PBE run on rock-salt LiBr in Fm-3m finished: V/N = 20.9 Å³ per atom [lab value: volume 20.81 Å³/atom (diffraction)]
PBEsol run on LaCdGe in P63/mmc, on the lattice of LaAuGe finished: out-of-plane (c-axis) ρλ product = 11.50 10⁻¹⁶ Ω m²
PBEsol run on cubic PbF2 finished: Voigt–Reuss–Hill shear modulus = 24.13 GPa, E_Hill = 65.58 GPa, elastic stiffness c11 = 113.2 GPa, elastic stiffness c12 = 59.45 GPa, elastic stiffness c44 = 22.46 GPa [lab value: shear modulus 22.7 GPa (β), Young's modulus 60.6 GPa (β), C11 88.8 GPa (fluorite, single crystal), C12 47.2 GPa (fluorite, single crystal), C44 24.54 GPa (fluorite, single crystal)]
r2SCAN run on B2 MgAg in Pm-3m finished: density of states within about 0.2 eV of the Fermi energy = 0.269 states/eV per atom, average electron speed at the Fermi level = 13.25 10⁵ m/s, Drude plasma energy ħω_p averaged over directions = 8.603 eV, ρ0λ averaged over transport directions = 9.324 10⁻¹⁶ Ω m²
r2SCAN run on Zr2HfC in P63/mmc finished: elastic stiffness c33 = 224.7 GPa, elastic stiffness c44 = 64.64 GPa, VRH Poisson's ratio = 0.241, longitudinal wave velocity of the polycrystalline aggregate = 5.298 km s⁻¹, aggregate shear-wave velocity VS = 3.096 km s⁻¹, Debye characteristic temperature from elastic data = 386.5 K
HSE06@PBE run on cubic antiperovskite Sr3NBi finished: computed energy band gap = 1.12 eV [lab value: optical gap 0.89 eV (at an unstated temperature, by diffuse reflectance, on a powder)]
PBEsol run on Sr2ZnN2 in I4/mmm finished: mass density = 4.827 g/cm³, average nearest-neighbor distance = 2.097 Å, lattice parameter a = 3.817 Å, c-axis lattice parameter = 12.69 Å, mean Sr-site bond distance (CN = 5) = 2.667 Å [lab value: a = 3.857, c = 12.935 Å (diffraction)]
SCAN run on rock-salt ZrC in Fm-3m, at 12 GPa finished: V/N = 12.4 Å³ per atom [lab value: ZrC (Fm-3m) at ambient pressure: volume 12.98 Å³/atom (298 K, diffraction)]
PET-OMAD-S (machine-learned potential) run on WRuN in P4/nmm finished: B0 = 326 GPa
BLYP+D3(BJ) run on hexagonal Li3Sb in P63/mmc finished: computed energy band gap = 0.50 eV [lab value: band gap 1.0 eV (α, Na3As type, thermal gap, approximate)]
SevenNet-l3i5+D3(BJ) (machine-learned potential) run on tetragonal PbTiO3, (001)-plane biaxial strain: +2% finished: E_strained − E_unstrained = 4.948 meV/atom, average in-plane normal stress (+ tensile, − compressive) = 3.395 GPa
r2SCAN run on tetragonal BaMoO4, at 12 GPa (remark: doubtful) finished: hole effective mass (harmonic mean over directions) = 2.564 m_e
PBEsol run on rock-salt TaC in Fm-3m, ε_biax = +1% in the (001) plane, all other strains zero finished: intrinsic resistivity at 300 K = 17.0 micro-ohm cm [lab value: unstrained TaC (NaCl type, Fm-3m): resistivity 30 μΩ cm]
PBE run on RuPd in P4/mmm finished: V/N = 14.5 Å³ per atom
PBEsol run on SrCd2Sb2 in P-3m1 finished: Voigt–Reuss–Hill shear modulus = 18.19 GPa, E_Hill = 47.81 GPa, elastic stiffness c11 = 81.30 GPa, elastic stiffness c12 = 30.13 GPa, elastic stiffness c13 = 25.46 GPa, elastic stiffness c33 = 64.43 GPa
PBEsol run on ordered Sc0.5In0.5N in P3m1 finished: computed minimum vertical band gap = 1.445 eV